Calculated properties

PBE run on TaNbSi2 (Immm, No. 71) finished: volume = 15.8 Å³/atom
RPBE run on nickel monosilicide (P6_3/mmc, No. 194), initial structure: wurtzite finished: volume = 16.1 Å³/atom [observed: NiSi (Pnma): volume 12.15 Å³/atom (diffraction)]
PBEsol run on Sn2Cu3Ag3 (Pmm2, No. 25) finished: volume = 16.1 Å³/atom
MACE-MPA-0 (machine-learned potential) run on AlBi3O6 (R3, No. 146) finished: volume = 14.7 Å³/atom
LDA run on zirconium titanate (Cmmm, No. 65), -1.6% (100) biaxial strain finished: volume = 11.0 Å³/atom
r2SCAN run on GaK2BO4 (F-43m, No. 216), 5 GPa finished: volume = 12.9 Å³/atom
PBE run on Si2GeO6 (C2) finished: volume = 13.7 Å³/atom
PBE+U run on titanium dioxide (Fd-3m, No. 227) finished: volume = 25.7 Å³/atom [observed: TiO2 (P42/mnm): volume 10.41 Å³/atom (diffraction)]
WC run on cubic cesium tin bromide finished: volume = 38.2 Å³/atom
PET-OMAD-S (machine-learned potential) run on PbPt2S2Te (P-4m2), +0.8% biaxial strain in the (100) plane finished: volume = 24.2 Å³/atom
GFN1-xTB (tight binding) run on gallium phosphide (R-3m, No. 166), 12 GPa finished: volume = 20.4 Å³/atom [observed: GaP (F-43m) at ambient pressure: volume 20.24 Å³/atom (diffraction)]
MACE-MPA-0 (machine-learned potential) run on LiCuNiTi (P4mm, No. 99) (remark: doubtful: it relaxed to a cell whose proportions differ from the given one's by over 8%) finished: volume = 14.0 Å³/atom
PET-MAD-S 1.6 (machine-learned potential) run on ZnW6SiSe6 (P-6, No. 174) finished: volume = 19.1 Å³/atom
PBE+D3(BJ) run on ScSb3Se4Te2 (R3m, No. 160), uniaxial strain ε = +2% along [0001] finished: volume = 27.4 Å³/atom
PET-MAD-S 1.6 (machine-learned potential) run on TiNb2TaC4 (P2/m), +1.6% biaxial strain in the (010) plane finished: volume = 11.2 Å³/atom
CHGNet 0.3.0 (machine-learned potential) run on lithium aluminate (I4_1/amd, No. 141) finished: volume = 8.2 Å³/atom [observed: LiAlO2 (P41212): volume 10.43 Å³/atom (345 K, diffraction)]
Vashishta (force field) run on orthorhombic tridymite (silica) (C222_1, No. 20), +2% (001) biaxial strain finished: volume = 14.9 Å³/atom [observed: unstrained SiO2 (C2221): volume 15.08 Å³/atom (diffraction)]
PBE run on GeSi3O8 (Immm, No. 71), +2.25% (001) biaxial strain finished: volume = 8.8 Å³/atom
r2SCAN run on InNiLi2 (F-43m, No. 216) finished: volume = 14.6 Å³/atom
PBEsol run on scheelite-type yttrium arsenate finished: volume = 11.6 Å³/atom [observed: YAsO4 (I41/amd): volume 12.40 Å³/atom (diffraction)]
revPBE+D3(BJ) run on zinc germanium nitride (P3m1, No. 156) finished: volume = 11.6 Å³/atom [observed: ZnGeN2 (Pna21): volume 11.40 Å³/atom (diffraction)]
CHGNet 0.3.0 (machine-learned potential) run on VTaO5 (P4/nmm, No. 129) finished: volume = 13.8 Å³/atom [observed: VTaO5 (Pnma): volume 16.19 Å³/atom (diffraction)]
r2SCAN run on VWHf2O8 (Cmmm, No. 65), +1% (100) biaxial strain finished: volume = 12.1 Å³/atom
CHGNet 0.3.0 (machine-learned potential) run on Ag4Cs2Cl4IBr (Pm, No. 6), uniaxial strain ε = -1.6% along [001] finished: volume = 33.5 Å³/atom
PBEsol run on stumpflite (PtSb) finished: volume = 20.6 Å³/atom [observed: volume 20.20 Å³/atom (diffraction)]
PBE+U run on niobium iron antimonide half-Heusler finished: volume = 17.4 Å³/atom
PBE+D3(BJ) run on MoSbBr (P-6m2), at 3 GPa finished: volume = 20.5 Å³/atom
SevenNet-0 (machine-learned potential) run on Ba3O2Te (I4/mmm, No. 139) finished: volume = 32.5 Å³/atom
PET-OMat-S (machine-learned potential) run on Sn2GeSi3N8 (Pm) finished: volume = 12.8 Å³/atom
r2SCAN run on Co2ThGe2 (P4/nmm, No. 129), ISPIN = 1 finished: volume = 16.3 Å³/atom
PBE run on AlLiK4F8 (C2/m, No. 12) finished: volume = 15.4 Å³/atom
r2SCAN run on InGaP2 (R-3m) finished: volume = 18.7 Å³/atom